Calculated properties

laurite (ruthenium(IV) sulfide), (001) in-plane biaxial strain of -1.5% / GGA-PBEsol / volume per atom 14 Å³/atom; vs experiment: unstrained RuS2 (Pa-3): volume = 14.72 Å³/atom (diffraction)
hexagonal Hf2Ti2AlN3 (space group P6_3/mmc), (0001) in-plane biaxial strain of -2% / PET-MAD-S 1.6 (machine-learned potential) / volume per atom 12 Å³/atom
tetragonal Pb3GeS4 (space group P4/mmm) / DFT-LDA / isotropic shear modulus μ (Hill approximation) 37.97 GPa / Hill Young's modulus EH 95.76 GPa / single-crystal elastic constant C11 118.1 GPa / single-crystal elastic constant C12 71.23 GPa / single-crystal elastic constant C13 14.83 GPa / single-crystal elastic constant C33 162.8 GPa
Cs2SnPbCl6 (space group P4/mmm) / optB88-vdW / conduction-band effective mass 0.24 m0